{"formula": "strontium cadmium phosphide SrCd2P2", "sg": "#164", "xc": "HSE06", "calculated lowest direct bandgap [eV]": 1.49, "expt.": "band gap 1.29 eV (a direct gap, at 298 K, by photoluminescence, on a powder)"}
{"formula": "CaZnOS (calcium zinc oxysulfide)", "sg": "#186", "xc": "HSE06", "calculated lowest direct bandgap [eV]": 3.96, "density ρ [g/cm^3]": 3.65, "decomposition energy ΔEd (compound minus competing phases) [meV/atom]": 3, "expt.": "optical gap 4.5 eV (the peak of the host exciton's band, not its onset, at 10 K, by luminescence excitation spectroscopy, on a powder), density 3.66 g/cm³ (hexagonal, calculated from lattice parameters)"}